Computed values

InGa$_3$PSb$_3$ [Pm]; vdW-DF-cx; formation energy from the elements: -0.11 eV/atom
Hf$_3$ZrMoWN$_6$ [R3]; r2SCAN+SOC (remark: doubtful: it includes the strain energy of another functional's geometry); formation energy from the elements: -1.10 eV/atom
orthorhombic tungsten diphosphide (010), 5.6 Å film; PBE; γ$_{surf}$: 1.35 J/m²
GaAlS$_3$ [Cm]; PBE0; theoretical E$_{gap}$: 3.03 eV
Li$_3$AlGa$_2$S$_3$Se$_3$ [Cm], neutral Vac$_{\mathrm{Li}}$ center (site 2 of 2), 36-atom cell; rVV10; theoretical largest gap near E$_F$: 0.605 eV; theoretical E$_{gap}$ (HOMO-LUMO): 0.000 eV
chalcopyrite BeSnAs$_2$, Al$_{\mathrm{Sn}}$ center, 1 in 8; PBEsol; ΔE$_{sub}$: -0.23 eV
Al$_3$GaTeSeS$_2$ [P1]; LDA; directional harmonic mean hole mass ⟨1/m$_h$*⟩⁻¹: 0.807 m0; mixing energy relative to Al$_4$TeSeS$_2$ and Ga$_4$TeSeS$_2$ in the Pm structure: -12.66 meV per atom
In$_2$SeS [P3m1]; r2SCAN+D3(BJ)-ATM; bulk elastic modulus: 27 GPa
KLiBi$_2$O$_6$ [R32]; MACE-MPA-0 (machine-learned potential); formation energy from the elements: -1.24 eV/atom
Bi5Sb3S6Se6, sheet; rVV10; enthalpy of mixing from the two-dimensional end members Bi$_4$S$_3$Se$_3$ and Sb$_4$S$_3$Se$_3$ of the same structure type: 2.731 meV per atom
tantalum ditelluride [R-3m], sheet, 2 layers; PBE+D3(BJ); WF: 4.44 eV
Mg$_4$ZnS$_3$Se$_2$ [Cm]; PBEsol; directional harmonic mean hole mass ⟨1/m$_h$*⟩⁻¹: 0.840 m0
TaW (010) [Cmmm], 6.9 Å film; PBE; N(E) within ~0.2 eV of E$_F$: 0.936 states/eV per atom
β-lithium sulfate [P2$_1$/c]; r2SCAN+rVV10 (remark: doubtful: it includes the strain energy of another functional's geometry); formation energy from the elements: -2.14 eV/atom [measured: formation enthalpy = -1437 kJ/mol (powder, 298 K, tabulated standard enthalpy)]
Zr$_2$Co$_2$BiSb [P-4m2]; PET-OMat-S (machine-learned potential); mixing energy relative to ZrCoBi and ZrCoSb in the F-43m structure: 5.071 meV per atom
molybdenum ditelluride, sheet; PBE; E$_{vac}$ − E$_{VBM}$: 4.88 eV
HgIn2S4 [Fd-3m]; PET-MAD-S 1.6 (machine-learned potential); average volume per atom: 23.3 Å^3/atom [measured: volume = 22.57 Å³/atom (diffraction)]
InGaSe2 [R3m], Pb substituting for Ga, 25% Pb; LDA; theoretical E$_{gap}$ (HOMO-LUMO): 0.000 eV
Ga2AlSb3 [Imm2], (010) surface, 13.0 Å film; PBEsol; E$_{vac}$ − E$_{VBM}$: 4.65 eV
PbFCl-type zirconium oxysulfide (100), 9.0 Å film; r2SCAN; γ$_{surf}$: 0.98 J/m²
Cu3Au-type Pt$_3$Zn (111), 4.5 Å film; r2SCAN+rVV10; N(E) within ~0.2 eV of E$_F$: 0.915 states/eV per atom
Ti$_4$Co$_7$Ge$_6$ [Im-3m], neutral Ge$_{\mathrm{Co}}$ center (6-fold site), 34-atom cell, from the pure elements; MS2 (remark: doubtful: it includes the strain energy of another functional's geometry); ΔE$_f$: 4.67 eV
NbBSi$_2$ [R3m]; PBE (remark: doubtful: it includes the strain energy of another functional's geometry); formation energy from the elements: 0.09 eV/atom
PdPtSe2S2 [P-1], sheet, 1 layer; HSE06@PBE; electron affinity χ: 3.94 eV
HfTaNb4N6 [Amm2]; PBEsol; length of lattice vector a: 5.500 Å; lattice parameter b: 2.982 Å; lattice constant c: 15.49 Å
MnZnCl$_4$ [C2/m], sheet, 1 layer; rVV10; mean NN distance: 2.514 Å; thickness between the outermost atoms: 2.809 Å; length of lattice vector a: 3.643 Å; lattice parameter b: 6.326 Å
Ge$_3$C (11-20) [P3m1], 3.6 Å film; PBEsol; E$_{vac}$ − E$_{VBM}$: 4.63 eV
TaNbC$_2$ (10-10) [R-3m], 3.7 Å film; PBE; mean NN distance: 2.106 Å; separation of the film's two opposite outermost atomic planes: 2.322 Å; shortest interatomic distance d$_{min}$: 2.083 Å
MoN [P63/mmc], W substituting for Mo (site 1 of 2), 25% W; LDA; N(E) within ~0.4 eV of E$_F$: 0.375 states/eV per atom
HfZrS$_3$Te [P3m1], Ta$_{\mathrm{Hf}}$ center, 1 in 4; r2SCAN+D3(BJ) (remark: doubtful); N(E) within ~0.4 eV of E$_F$: 0.273 states/eV per atom
LaRu$_2$P$_2$ (101) [I4/mmm], 3.8 Å film; r2SCAN+rVV10; N(E) within ~0.2 eV of E$_F$: 0.976 states/eV per atom
periclase (magnesium oxide), As$_{\mathrm{O}}$ center, 1 in 16; r2SCAN0; theoretical largest gap near E$_F$: 4.151 eV; theoretical E$_{gap}$ (HOMO-LUMO): 0.000 eV; total magnetic moment per cell: 1 μB; largest atomic spin magnetic moment: 0.363 μB [measured: undoped MgO (rock salt, Fm-3m): band gap = 7.7 eV]